Simulation summary

PET-MAD-S 1.6 (machine-learned potential) gives rock-salt LaTe an average volume per atom of 33.5 Å³/atom. As measured, it has a volume of 33.22 Å³/atom (diffraction). r²SCAN predicts that a neutral V(S) center (site 1 of 4) in ordered ZnS0.5Se0.25Te0.25 in P3m1, No. 156 (48 atoms/cell) has an avg. 1NN radial relaxation around the defect (+ outward, − inward) of -0.276 Å and a largest displacement of a host atom of 0.869 Å. PET-OMat-S (machine-learned potential) predicts that Ru3Pt2NiAl2 in P4/mmm, No. 123 has an average volume per atom of 13.8 Å³/atom. TM predicts that a Ga(Ta) center (site 2 of 2) in 4H(b)-TaSe2 (site fraction 1/12) has a density of states N(E) averaged over approximately EF ± 0.4 eV of 0.537 states/eV per atom. r²SCAN gives a Ni(Ga) center (site 1 of 2) in Mg3Ga2Si3N8 in P-4, No. 81 (site fraction 1/4) an energy of substitution of 2.90 eV. SevenNet-0 (machine-learned potential) gives the (10-11) surface of Ta6Nb in R-3 (8.2 Å film) an E_surf of 2.62 J/m². r2SCAN+D4 predicts that the (10-11) surface of Ag7In6 in R-3m (14.4 Å film) has a calculated bandgap of 0.00 eV. GGA-PBEsol gives the RbVCl6(010) surface in C2/m, No. 12 (film thickness 17.2 Å) an E_vac − E_VBM of 7.13 eV.